As2Sb4Se3 (space group C2/m) / r2SCAN+rVV10 / Pugh's ductility index (B/G) 1.54 / longitudinal speed of sound 3.27 km s⁻¹ / transverse acoustic velocity 1.93 km s⁻¹ / mean acoustic wave velocity 2.14 km s⁻¹ / TD 211 K / theoretical minimum κL 0.43 W/m-K
Cr2Ni3O24P6Sb (space group R3) / r2SCAN+U (remark: metallic, and in good metals electrons carry most of the heat) / Pugh's ductility index (B/G) 2.75 / longitudinal speed of sound 7.38 km s⁻¹ / transverse acoustic velocity 3.65 km s⁻¹ / mean acoustic wave velocity 4.10 km s⁻¹ / TD 537 K / theoretical minimum κL 1.6 W/m-K
Y5SnS5 (space group C2/m) / r2SCAN+rVV10 (remark: metallic, and in good metals electrons carry most of the heat) / Pugh's ductility index (B/G) 1.53 / longitudinal speed of sound 5.43 km s⁻¹ / transverse acoustic velocity 3.21 km s⁻¹ / mean acoustic wave velocity 3.56 km s⁻¹ / TD 363 K / theoretical minimum κL 0.78 W/m-K
sodium silver manganese telluride (NaAgMnTe2) (space group P3m1) / r2SCAN+rVV10 / Pugh's ductility index (B/G) 2.32 / longitudinal speed of sound 3.04 km s⁻¹ / transverse acoustic velocity 1.59 km s⁻¹ / mean acoustic wave velocity 1.78 km s⁻¹ / TD 177 K / theoretical minimum κL 0.39 W/m-K
magnesium zinc sulfide (MgZnS2) (space group I-42d) / r²SCAN / Pugh's ductility index (B/G) 2.56 / longitudinal speed of sound 5.86 km s⁻¹ / transverse acoustic velocity 2.97 km s⁻¹ / mean acoustic wave velocity 3.33 km s⁻¹ / TD 358 K / theoretical minimum κL 0.86 W/m-K
Ti3Ta3Pt2 (space group R32) / r²SCAN (remark: metallic, and in good metals electrons carry most of the heat) / Pugh's ductility index (B/G) 1.91 / longitudinal speed of sound 5.11 km s⁻¹ / transverse acoustic velocity 2.83 km s⁻¹ / mean acoustic wave velocity 3.16 km s⁻¹ / TD 370 K / theoretical minimum κL 0.93 W/m-K
titanium tungsten oxide (TiWO4) (space group P2/m) / r2SCAN+U / Pugh's ductility index (B/G) 2.42 / longitudinal speed of sound 7.12 km s⁻¹ / transverse acoustic velocity 3.67 km s⁻¹ / mean acoustic wave velocity 4.11 km s⁻¹ / TD 550 K / theoretical minimum κL 1.6 W/m-K
Sr3MgCu3 intermetallic (space group Cmcm) / r²SCAN (remark: metallic, and in good metals electrons carry most of the heat) / Pugh's ductility index (B/G) 2.08 / longitudinal speed of sound 3.53 km s⁻¹ / transverse acoustic velocity 1.91 km s⁻¹ / mean acoustic wave velocity 2.13 km s⁻¹ / TD 212 K / theoretical minimum κL 0.45 W/m-K
SmAuBi2 (space group P4/nmm) / r2SCAN+rVV10 (remark: metallic, and in good metals electrons carry most of the heat) / Pugh's ductility index (B/G) 3.07 / longitudinal speed of sound 2.93 km s⁻¹ / transverse acoustic velocity 1.39 km s⁻¹ / mean acoustic wave velocity 1.57 km s⁻¹ / TD 157 K / theoretical minimum κL 0.36 W/m-K
MgSc4S5 (space group I4/m) / r²SCAN (remark: metallic, and in good metals electrons carry most of the heat) / Pugh's ductility index (B/G) 1.72 / longitudinal speed of sound 7.21 km s⁻¹ / transverse acoustic velocity 4.12 km s⁻¹ / mean acoustic wave velocity 4.58 km s⁻¹ / TD 523 K / theoretical minimum κL 1.3 W/m-K
LaScPt (space group P4/nmm) / r²SCAN (remark: metallic, and in good metals electrons carry most of the heat) / Pugh's ductility index (B/G) 6.07 / longitudinal speed of sound 3.39 km s⁻¹ / transverse acoustic velocity 1.25 km s⁻¹ / mean acoustic wave velocity 1.41 km s⁻¹ / TD 144 K / theoretical minimum κL 0.38 W/m-K
4H-tin diselenide (space group P63mc) / r2SCAN+rVV10 / Pugh's ductility index (B/G) 1.59 / longitudinal speed of sound 3.20 km s⁻¹ / transverse acoustic velocity 1.87 km s⁻¹ / mean acoustic wave velocity 2.07 km s⁻¹ / TD 208 K / theoretical minimum κL 0.44 W/m-K [measured: SnSe2 (1T, CdI2-type, P-3m1): Debye temperature 180 K (powder, calorimetric, low-temperature heat capacity)]
barium strontium titanium oxide (BaSrTiO4) (space group I4mm) / r²SCAN / Pugh's ductility index (B/G) 1.86 / longitudinal speed of sound 6.15 km s⁻¹ / transverse acoustic velocity 3.44 km s⁻¹ / mean acoustic wave velocity 3.83 km s⁻¹ / TD 468 K / theoretical minimum κL 1.2 W/m-K
LiC2HO4·H2O (space group P1) / r²SCAN / Pugh's ductility index (B/G) 1.87 / longitudinal speed of sound 5.57 km s⁻¹ / transverse acoustic velocity 3.11 km s⁻¹ / mean acoustic wave velocity 3.46 km s⁻¹ / TD 493 K / theoretical minimum κL 1.5 W/m-K
CaIrNSi (space group P4/nmm) / r²SCAN (remark: metallic, and in good metals electrons carry most of the heat) / Pugh's ductility index (B/G) 2.02 / longitudinal speed of sound 5.70 km s⁻¹ / transverse acoustic velocity 3.11 km s⁻¹ / mean acoustic wave velocity 3.47 km s⁻¹ / TD 411 K / theoretical minimum κL 1.1 W/m-K
Ti2VSe4 (space group C2/m) / r²SCAN / Pugh's ductility index (B/G) 1.41 / longitudinal speed of sound 4.88 km s⁻¹ / transverse acoustic velocity 2.95 km s⁻¹ / mean acoustic wave velocity 3.26 km s⁻¹ / TD 357 K / theoretical minimum κL 0.81 W/m-K
TbNiIn intermetallic (space group P-62m) / r²SCAN (remark: metallic, and in good metals electrons carry most of the heat) / Pugh's ductility index (B/G) 3.45 / longitudinal speed of sound 3.74 km s⁻¹ / transverse acoustic velocity 1.71 km s⁻¹ / mean acoustic wave velocity 1.93 km s⁻¹ / TD 212 K / theoretical minimum κL 0.54 W/m-K
potassium magnesium phosphide (KMgP) (space group P4/nmm) / r²SCAN / Pugh's ductility index (B/G) 1.51 / longitudinal speed of sound 5.48 km s⁻¹ / transverse acoustic velocity 3.25 km s⁻¹ / mean acoustic wave velocity 3.60 km s⁻¹ / TD 367 K / theoretical minimum κL 0.78 W/m-K
Rh2Cu (space group P-3m1) / r²SCAN (remark: metallic, and in good metals electrons carry most of the heat) / Pugh's ductility index (B/G) 2.13 / longitudinal speed of sound 5.80 km s⁻¹ / transverse acoustic velocity 3.11 km s⁻¹ / mean acoustic wave velocity 3.48 km s⁻¹ / TD 439 K / theoretical minimum κL 1.2 W/m-K
Ca2Cu (space group C2/m) / r²SCAN (remark: metallic, and in good metals electrons carry most of the heat) / Pugh's ductility index (B/G) 2.10 / longitudinal speed of sound 3.96 km s⁻¹ / transverse acoustic velocity 2.14 km s⁻¹ / mean acoustic wave velocity 2.38 km s⁻¹ / TD 227 K / theoretical minimum κL 0.47 W/m-K
barium palladium phosphide (Ba2Pd5P) (space group I4mm) / r²SCAN (remark: metallic, and in good metals electrons carry most of the heat) / Pugh's ductility index (B/G) 3.26 / longitudinal speed of sound 3.92 km s⁻¹ / transverse acoustic velocity 1.83 km s⁻¹ / mean acoustic wave velocity 2.06 km s⁻¹ / TD 217 K / theoretical minimum κL 0.53 W/m-K
lithium europium iridium oxide (LiEu2IrO6) (space group P21/c) / r²SCAN / Pugh's ductility index (B/G) 2.04 / longitudinal speed of sound 4.72 km s⁻¹ / transverse acoustic velocity 2.57 km s⁻¹ / mean acoustic wave velocity 2.87 km s⁻¹ / TD 376 K / theoretical minimum κL 1.1 W/m-K
Mg2Ir intermetallic (space group I4/mmm) / r²SCAN (remark: metallic, and in good metals electrons carry most of the heat) / Pugh's ductility index (B/G) 1.53 / longitudinal speed of sound 4.42 km s⁻¹ / transverse acoustic velocity 2.61 km s⁻¹ / mean acoustic wave velocity 2.89 km s⁻¹ / TD 338 K / theoretical minimum κL 0.83 W/m-K
MgNi2 (space group Fd-3m) / r²SCAN (remark: metallic, and in good metals electrons carry most of the heat) / Pugh's ductility index (B/G) 1.94 / longitudinal speed of sound 6.17 km s⁻¹ / transverse acoustic velocity 3.41 km s⁻¹ / mean acoustic wave velocity 3.80 km s⁻¹ / TD 484 K / theoretical minimum κL 1.3 W/m-K
NiZn2Ga intermetallic (space group P63/mmc) / r²SCAN (remark: metallic, and in good metals electrons carry most of the heat) / Pugh's ductility index (B/G) 2.09 / longitudinal speed of sound 5.07 km s⁻¹ / transverse acoustic velocity 2.74 km s⁻¹ / mean acoustic wave velocity 3.06 km s⁻¹ / TD 380 K / theoretical minimum κL 1.0 W/m-K
BaAg2Sn3 intermetallic (space group P6/mmm) / r²SCAN (remark: metallic, and in good metals electrons carry most of the heat) / Pugh's ductility index (B/G) 3.55 / longitudinal speed of sound 3.15 km s⁻¹ / transverse acoustic velocity 1.42 km s⁻¹ / mean acoustic wave velocity 1.61 km s⁻¹ / TD 159 K / theoretical minimum κL 0.37 W/m-K
C12H18Mn3N4O18 (space group P-1) / r2SCAN+U+rVV10 / Pugh's ductility index (B/G) 2.11 / longitudinal speed of sound 5.11 km s⁻¹ / transverse acoustic velocity 2.76 km s⁻¹ / mean acoustic wave velocity 3.08 km s⁻¹ / TD 438 K / theoretical minimum κL 1.4 W/m-K
SrPtGa6 intermetallic (space group P4/mmm) / r²SCAN (remark: metallic, and in good metals electrons carry most of the heat) / Pugh's ductility index (B/G) 2.37 / longitudinal speed of sound 4.04 km s⁻¹ / transverse acoustic velocity 2.10 km s⁻¹ / mean acoustic wave velocity 2.35 km s⁻¹ / TD 260 K / theoretical minimum κL 0.63 W/m-K
Pd2PtBi4 (space group R-3m) / r²SCAN (remark: metallic, and in good metals electrons carry most of the heat) / Pugh's ductility index (B/G) 4.90 / longitudinal speed of sound 3.14 km s⁻¹ / transverse acoustic velocity 1.26 km s⁻¹ / mean acoustic wave velocity 1.42 km s⁻¹ / TD 146 K / theoretical minimum κL 0.38 W/m-K
barium vanadium oxide (Ba2V5O9) (space group P4/mmm) / r2SCAN+U / Pugh's ductility index (B/G) 1.49 / longitudinal speed of sound 7.26 km s⁻¹ / transverse acoustic velocity 4.32 km s⁻¹ / mean acoustic wave velocity 4.78 km s⁻¹ / TD 623 K / theoretical minimum κL 1.7 W/m-K
AgSe3Te (space group C2/m) / r2SCAN+rVV10 / Pugh's ductility index (B/G) 3.71 / longitudinal speed of sound 2.67 km s⁻¹ / transverse acoustic velocity 1.19 km s⁻¹ / mean acoustic wave velocity 1.34 km s⁻¹ / TD 136 K / theoretical minimum κL 0.32 W/m-K
MoIr2 intermetallic (space group Pnma) / r²SCAN (remark: metallic, and in good metals electrons carry most of the heat) / Pugh's ductility index (B/G) 1.76 / longitudinal speed of sound 5.81 km s⁻¹ / transverse acoustic velocity 3.30 km s⁻¹ / mean acoustic wave velocity 3.67 km s⁻¹ / TD 448 K / theoretical minimum κL 1.2 W/m-K